Simulation summary

* tetragonal NiPtIn$_2$Sn$_2$ intermetallic (P-4m2): r2SCAN formation enthalpy -0.37 eV atom⁻¹
* Tm4IrHg3 (Im-3m): r2SCAN formation enthalpy -0.65 eV atom⁻¹
* ε-gallium selenide: r2SCAN+rVV10 formation enthalpy -0.67 eV atom⁻¹; vs measured: formation enthalpy = -159 kJ/mol (298 K)
* tetragonal CaGeP$_2$ (I-42d): r2SCAN formation enthalpy -0.64 eV atom⁻¹